Simulation summary

According to G0W0@r2SCAN, magnesium antimonate (MgSb2O6) (space group P42/mnm) (gap: G0W0, wavelength: 589, thickness: 500) has a calculated band gap by G0W0 to which the spectrum is moved of 3.87 eV. In the lab, it shows an optical gap of 4.3 eV (powder, optical). At the G0W0@r2SCAN level, N4Sr4Zr (space group P-1) (gap: G0W0, wavelength: 589, thickness: 500) shows a calculated band gap by G0W0 to which the spectrum is moved of 1.84 eV. According to G0W0@r2SCAN, zircon-type tantalum borate (gap: G0W0, wavelength: 589, thickness: 500) has a calculated band gap by G0W0 to which the spectrum is moved of 5.63 eV. At the G0W0@r2SCAN level, wolframite-type ScNbO4 (space group P2/c) (gap: G0W0, wavelength: 589, thickness: 500) shows a calculated band gap by G0W0 to which the spectrum is moved of 5.57 eV. Experimentally, it has an optical gap of 4.8 eV (from a fit with excitons, not a Tauc plot, at room temperature, by diffuse reflectance, on a powder).